Calculated properties

DFT-LDA run on Ni8CoMn3 (P4/mmm) finished: formation energy from the elements = -0.01 eV per atom
r²SCAN run on HgBeS2 (R3m) finished: electron band mass = 0.17 mₑ
PET-MAD-S 1.6 (machine-learned potential) run on wurtzite ZnS (P6_3mc) finished: lowest zone-center optical phonon frequency (negative if imaginary) = 69.07 1/cm
MACE-MPA-0 (machine-learned potential) run on marcasite-type RuSb2 finished: V/N = 21.7 Å^3/atom [expt.: volume = 21.05 Å³/atom (diffraction)]
GGA-PBE run on GaNi4V4Si3 (P-43m), fixed V4Ni4SnSi3 cell finished: maximum local spin moment = 0.887 μ_B
SevenNet-0 (machine-learned potential) run on Ti2GeSiO8 (C2/m) (remark: without LO-TO splitting) finished: highest phonon wavenumber at q = 0 (without LO–TO splitting) = 787 1/cm
DFT-LDA run on Sn3TiSe8 (P-3m1) (remark: doubtful: it includes the strain energy of another functional's geometry) finished: formation energy from the elements = -0.50 eV per atom
GGA-PBEsol run on Sn2Cd3Pt3 (Pm), -3% biaxial strain parallel to (001), zero out-of-plane strain finished: mean nearest-neighbour distance = 2.670 Å, shortest bond length from Pt to its first coordination sphere = 2.601 Å, longest Pt bond length in the first coordination shell = 3.445 Å
AM05 run on NbTaP4 (Cm), +3.6% uniaxial strain parallel to [100] finished: V/N = 15.8 Å^3/atom
GGA-PBEsol run on CdFeSTe (Pmmm) finished: V/N = 20.5 Å^3/atom
PBE+D3(BJ) run on Nb2PAsS6 (Cm), fixed V2PAsS6 cell finished: mean nearest-neighbour distance = 2.242 Å, ⟨d⟩ from the Nb site to its 6 NNs = 2.510 Å
SevenNet-0 (machine-learned potential) run on Ru2Hf2AsP (P-6) finished: lowest zone-center optical phonon frequency (negative if imaginary) = 34.77 1/cm
GGA-PBEsol run on CuPt-ordered In2AsSb, biaxially strained by -1.5% in the (10-10) plane finished: ε⊥ (normal to the (10-10) plane) = 1.241 %
EAM (force field) run on Co6WTa (P-6m2), +1.2% uniaxial strain parallel to [11-20] finished: V/N = 12.1 Å^3/atom
PBE+D3 run on SrAl2Si2 (P-3m1), at 3 GPa finished: electronic density of states near the Fermi level (within about 0.2 eV) = 0.122 states/eV per atom
EAM (force field) run on Cu3Ni (C2/m), biaxially strained by +1.5% in the (001) plane finished: strain energy = 2.878 meV/atom, mean biaxial stress (tension positive) = 2.536 GPa
GGA-PBE run on CrMo7N8 (Cm), biaxially strained by -1% in the (001) plane finished: calculated energy band gap = 0.00 eV
GGA-PBEsol run on CuCo2Ru (Imm2) finished: V/N = 11.4 Å^3/atom
GGA-PBEsol run on bcc Na finished: elastic modulus C44 = 6.26 GPa, Poisson's ratio from the Hill-averaged bulk and shear moduli = 0.343 [expt.: C44 = 4.2 GPa (300 K), Poisson's ratio = 0.32 (bcc, polycrystal, derived from measured elastic moduli)]
GGA-PBE run on Rb2O (R-3m), fixed Cs2O cell finished: mean nearest-neighbour distance = 2.793 Å, ⟨d⟩ from the Rb site to its 3 NNs = 2.793 Å
r²SCAN run on WCrGe2Si2 (Amm2), -1% biaxial strain in the (100) plane (remark: doubtful) finished: electronic density of states near the Fermi level (within about 0.2 eV) = 0.096 states/eV per atom
r²SCAN run on Nb2ZrPb3O9 (Cmmm), +2.4% biaxial strain parallel to (001), zero out-of-plane strain finished: mean nearest-neighbour distance = 2.230 Å, shortest bond length from Zr to its first coordination sphere = 2.046 Å, longest Zr bond length in the first coordination shell = 2.151 Å
MACE-MPA-0 (machine-learned potential) run on Ga2AlInSe6 (Cm) finished: formation energy from the elements = -0.57 eV per atom
GGA-PBEsol run on orthorhombic Ba2SiO4 (Pnma), at 1.5 GPa finished: longest O bond length in the first coordination shell = 1.653 Å, volume change = -1.847 %